Benchmark for CaWO4 (I41/a)

Lattice thermal conductivity at 300 K. Calculations give 2.088 W/(m K) with PET-OMAD-S (machine-learned potential), 2.77 W/(m K) with Boltzmann equation in r²SCAN+U, 2.877 W/(m K) with r²SCAN, 2.83 W/(m K) with Boltzmann equation in r²SCAN, 2.37 W/(m K) with Boltzmann equation in the hybrid HSE06, by the Boltzmann equation in HSE06, 3 W/(m K) with Slack's formula on r²SCAN's elastic constants, 2.252 W/(m K) with GGA-PBEsol, 2.37 W/(m K) with Boltzmann equation in the hybrid HSE06 and 2.74 W/(m K) with Boltzmann equation in PET-MAD, on a structure that the potential relaxed and DFT didn't, by the Boltzmann equation in a learned potential. In the lab it is 4.6 W/(m K) (thermal conductivity, single crystal).

Highest zone-center phonon (calculated without LO-TO splitting). Calculations give 917 cm⁻¹ with LDA, 967 cm⁻¹ with r²SCAN0, 925 cm⁻¹ with r²SCAN, harmonic, 948.6 cm⁻¹ with HSE06, 924 cm⁻¹ with MS2, 899 cm⁻¹ with rev-vdW-DF2, 906 cm⁻¹ with GGA-PBEsol, 949 cm⁻¹ with PBE0, 925.3 cm⁻¹ with r²SCAN, 889.4 cm⁻¹ with GGA-PBE, 901 cm⁻¹ with optB86b-vdW, 928 cm⁻¹ with r²SCAN+D3, 904.2 cm⁻¹ with PET-OMAD-S+D3(BJ) (machine-learned potential) and 934.5 cm⁻¹ with PET-MAD-S 1.6 (machine-learned potential). In the lab it is 911 cm⁻¹ (room-temperature Raman scattering) and 910 cm⁻¹ (spontaneous Raman).

C66. Calculations give 38.6 GPa with HSE06, 39 GPa with PBE0, 28.8 GPa with revPBE, 34.2 GPa with GGA-PBE, 34.5 GPa with GGA-PBEsol, 33.2 GPa with AM05, 38.7 GPa with optB86b-vdW, 38.6 GPa with MS2, 35.3 GPa with revTPSS, 42 GPa with r²SCAN, 44.4 GPa with r²SCAN0, 38.7 GPa with revPBE+D3, 32.4 GPa with BLYP and 38.8 GPa with rev-vdW-DF2. Measurements give 44.9 GPa (single crystal, 293 K) and 45.07 GPa (300 K, ultrasound velocities).